First-principles data

Crystal  Space group  System  Theory  Remark  Result  lab value
Bh CoPt  No. 187  (11-20) surface, 9.4 Å film  DFT-PBEsol  -  net magnetization 1.13 μ_B/atom  -
orthorhombic ReVS3Te  No. 31  sheet, 1 layer  PBE+D3(BJ)  -  ⟨d_NN⟩ 2.406 Å; thickness excluding van der Waals radii 3.434 Å; lattice parameter a 3.188 Å; b 5.504 Å  -
MoW3Te8  Pm  neutral Te vacancy (site 4 of 8), 24-atom cell  r2SCAN+rVV10  -  electronic DOS in a window of about ±0.4 eV centered on the Fermi energy 0.350 states/eV per atom  -
tetragonal LaSi2NbO8  No. 119  (100) surface, 10.3 Å film  DFT-PBEsol  -  ⟨d_NN⟩ 1.729 Å; vertical distance between the film's topmost and bottommost nuclei 9.224 Å; shortest interatomic contact 1.589 Å  -
Ca3SSe2  P-6m2  -  PET-OMat-S (machine-learned potential)  without LO-TO splitting  ω_max(Γ) 280 cm^-1  -
CsCl-type LaZn  No. 221  Gd substitutional on La, 1 in 16  DFT-PBE  -  electronic DOS in a window of about ±0.4 eV centered on the Fermi energy 1.040 states/eV per atom; spin polarization near E_F -5.24 %; net spin magnetic moment per cell 7.388 μB; largest on-site spin moment 7.122 μB  -
monoclinic HZO (HfZrO4)  No. 4  (001) surface, 5.3 Å film  HSE06@PBE  -  E_vac − E_CBM 1.36 eV  -
Cu3Zn  R-3m  (11-20) surface, 3.8 Å film  DFT (LDA)  -  ⟨d_NN⟩ 2.413 Å; vertical distance between the film's topmost and bottommost nuclei 2.601 Å; shortest interatomic contact 2.328 Å  -
hexagonal NiFe  No. 187  (11-20) surface, 6.2 Å film  DFT (r2SCAN)  -  net magnetization 1.86 μ_B/atom  -
CaFe2P2  I4/mmm  -  DFT-PBEsol  -  lattice parameter a 3.787 Å; c lattice constant 9.639 Å; density ρ 5.135 g/cm3; ⟨d_NN⟩ 2.342 Å; shortest interatomic contact 2.180 Å  a = 3.855, c = 9.985 Å
PtPdSi2  P21/m  In substituting for Si (site 1 of 2), under -3% of biaxial strain in the (010) plane (on the ordered crystal's own axes), 1 in 16  optB88-vdW  doubtful: it includes the strain energy of another functional's geometry  substitution energy E_sub 0.48 eV  -
TaNbO5  Pmn21  (100) surface, 5.8 Å film  PET-OMAD-S (machine-learned potential)  -  specific surface energy 0.73 J m⁻²  -
ZnHg8S3Te6  P31m  -  DFT (r2SCAN)  doubtful  ΔH_f -0.20 eV atom⁻¹  -
Zr2NbN3  P-3m1  (10-10) surface, 5.6 Å film  DFT-PBE  -  electron work function 3.74 eV  -
monoclinic In2TeSe  No. 8  sheet, 1 layer  r2SCAN+D3(BJ)  -  cleavage energy 0.24 J m⁻²  -
monoclinic HfZrCo2Ni2Si4  No. 12  -  DFT (LDA)  -  cell volume per atom 12.9 A^3/atom  -
tetragonal LaZnO2  No. 123  -  DFT (r2SCAN)  -  cell volume per atom 13.9 A^3/atom  -
rhombohedral Hf5Zr2N7  No. 166  -  DFT-PBEsol  -  electronic DOS in a window of about ±0.4 eV centered on the Fermi energy 0.297 states/eV per atom  -
orthorhombic GeS  Pnma  sheet, 2 layers  hybrid DFT (HSE06)  -  E_vac − E_CBM 3.19 eV  GeS (Pnma): electron affinity 4.11 eV (photoemission ionisation energy minus band gap)
hcp Co  P63/mmc  (0001) surface, 5.9 Å film  PET-OMat-S (machine-learned potential)  -  specific surface energy 2.13 J m⁻²  Co (β (HCP), P63/mmc): mean surface energy 2.1 J/m²
Ge2STe  Cm  -  DFT-PBEsol  -  lattice parameter a 7.091 Å; b 3.976 Å; c lattice constant 6.796 Å; density ρ 5.600 g/cm3; ⟨d_NN⟩ 2.599 Å; β angle of the conventional unit cell 109.3 °  -
monoclinic titanium orthosilicate (TiSiO4)  No. 3  Al substitutional on Ti (site 2 of 2), 1 in 6  DFT-PBE  -  substitution energy E_sub 3.04 eV  -
orthorhombic nickel germanide  -  (001) surface, 5.7 Å film  DFT-PBE  doubtful: it includes the strain energy of another functional's geometry  specific surface energy 1.34 J m⁻²  -
orthorhombic Cs2Rb3KBr6  No. 65  -  DFT-PBE  -  computed band gap 3.98 eV  -
MgSnAs2  R3m  -  DFT-PBE  doubtful: the average over energy may be far from the value at the Fermi level itself, and can even change the other way  electronic DOS in a window of about ±0.4 eV centered on the Fermi energy 0.129 states/eV per atom  -
Si3Sn  P-4m2  neutral Li interstitial, under +1.6% of biaxial strain in the (001) plane, 32-atom cell, Si-rich  DFT (r2SCAN)  -  ΔE_f 0.01 eV  -
monoclinic VPtNi  No. 15  (001) surface, 6.4 Å film  AM05  doubtful: it includes the strain energy of another functional's geometry  specific surface energy 2.31 J m⁻²  -
Pb2ZrTiO6  I4mm  N substituting for O (site 1 of 3), 16.7% N  PBE+U  -  net spin magnetic moment per cell 1 μB; largest on-site spin moment 0.707 μB  -
In6As5Sb  P3m1  -  PET-OMat-S (machine-learned potential)  -  elastic stiffness constant C44 18.80 GPa; ν_H 0.290; empirically predicted hardness H_V 3.322 GPa  -
monoclinic Ta3Nb3As5P  No. 8  -  PET-OMat-S (machine-learned potential)  -  cell volume per atom 17.5 A^3/atom  -
cubic BTO  -  -  hybrid DFT (HSE06)  -  computed band gap 3.22 eV  band gap 3.41 eV (thermal gap from high-temperature equilibrium conductivity (above 600 C), conductivity minimum vs PO2)
dhcp aluminum  -  (10-10) surface, 9.9 Å film  DFT-PBE  -  ⟨d_NN⟩ 2.823 Å; vertical distance between the film's topmost and bottommost nuclei 8.901 Å; shortest interatomic contact 2.796 Å  -